First-principles data

SevenNet-l3i5 (machine-learned potential) predicts that Fe₄Co₃Ni intermetallic (No. 123) (remark: doubtful: it relaxed to a cell whose proportions differ from the given one's by over 8%) has an elastic constant C44 of 128.6 GPa.

GGA-PBE gives niobium molybdenum nitride (Nb₅MoN₆) (No. 187) a density of states within about 0.4 eV of the Fermi level of 0.283 states/eV per atom.

LDA predicts that a (100)-oriented surface of tantalum molybdenum nitride (TaMoN) (No. 129) (7.7 Å thick layer) (remark: doubtful: it includes the strain energy of another functional's geometry) has a surface energy of 3.81 J/m².

GGA-PBEsol gives a sheet of Mo2NbReS8 an electron affinity of 4.32 eV.

GGA-PBE gives an ordered Zr₀.₅Ti₀.₅Si(100) slab (No. 31) (7.4 Å thick layer) a density of states within about 0.2 eV of the Fermi level of 0.598 states/eV per atom.

r²SCAN predicts that fcc Al has a density of states within about 0.2 eV of the Fermi level of 0.366 states/eV per atom and a mean Fermi velocity of 14.92 10⁵ m/s.

r²SCAN predicts that a (001)-oriented surface of CoNiAl₂ intermetallic (No. 4) (13.7 Å thick layer) has a work function of 4.47 eV.

GGA-PBE gives P substituting for O (site 1 of 4) in ScAlTa2O8 (Imm2) (1 in 24) a net spin moment of the cell of 1 μB and a largest spin moment on one atom of 0.293 μB.

HSE gives a neutral Sc vacancy in ordered Sc₀.₅Al₀.₅N (No. 123) (32-atom supercell) (remark: doubtful) a net spin moment of the cell of 0.250 μB and a largest spin moment on one atom of 0.044 μB.

GGA-PBE predicts that potassium yttrium carbide (KYC₄) (No. 12) has an electron effective mass of 0.78 electron masses.

PBE+D4 gives the (100) surface of Ga4AlP5 (Imm2) (7.8 Å film) an electron affinity of 4.10 eV.

PET-OMAD-S (machine-learned potential) predicts that ScNaSTe (No. 160) has a lowest optical phonon at the zone centre (negative if imaginary) of 119.3 cm⁻¹.

PET-OMat-S (machine-learned potential) predicts that a neutral Li vacancy in cubic perovskite SrLiH₃ (pure-element reservoirs, 40-atom supercell) has a formation energy of 2.75 eV.

Experiment gives bulk AlN (adamantine, P63mc) a band gap of 6.2 eV (300 K). HSE gives a wurtzite AlN(112̄0) slab (11.0 Å thick layer) a theoretical smallest direct gap of 4.176 eV.

GGA-PBEsol predicts that SnSi₂Ge₃ (No. 44) has a shear modulus (Hill average) of 46.86 GPa, a Young's modulus (Hill average) of 115.2 GPa, a Poisson's ratio (Hill average) of 0.229, a Vickers hardness (empirical estimate) of 7.077 GPa and a longitudinal speed of sound in a polycrystal of 5.369 km/s.

GGA-PBE predicts that a neutral N vacancy (next to 3 Hf and 3 Zr) in Zr₄HfCN₄ (No. 12) (30-atom supercell) has a density of states within about 0.4 eV of the Fermi level of 0.296 states/eV per atom.

PBE+D3(BJ) predicts that Bi2Sb2SeS3Te2 (Pm) has a mean spacing of the layers of 9.488 Å.

GGA-PBEsol gives a (112̄0)-oriented surface of strontium nitride (Sr₂N) (No. 166) (5.7 Å thick layer) a surface energy of 0.69 J/m².

GGA-PBE gives a neutral Al-on-As antisite (site 4 of 6) in Al₇PAs₆ (No. 160) (56-atom supercell) a mean outward shift of the defect site's first shell of neighbours of 0.111 Å and a largest shift of a host atom of 0.159 Å.

In experiments on bulk AuIn2 (Fm-3m), the band gap is 0 eV (a metal, no gap). r²SCAN gives the (110) surface of AuIn2 (Fm-3m) (6.9 Å film) a theoretical band gap of 0.00 eV.

MACE-MPA-0 (machine-learned potential) predicts that an ordered Zr₀.₂₅Hf₀.₇₅O₂(100) slab (No. 65) (6.8 Å thick layer) has a surface energy of 0.69 J/m².

SevenNet-l3i5 (machine-learned potential) gives CoFeMo₂Cr₂B₄ (No. 10) a volume of 9.7 Å³ per atom.

PET-MAD-S 1.6 (machine-learned potential) predicts that a FeB-type LaSi(010) slab (No. 62) (5.9 Å thick layer) has a surface energy of 1.01 J/m².

GGA-PBEsol predicts that F incorporated on the O sublattice in barium zirconium titanium oxide (Ba₂ZrTiO₆) (No. 225) (1/24 substitution) (remark: doubtful) has a substitution energy of -0.17 eV.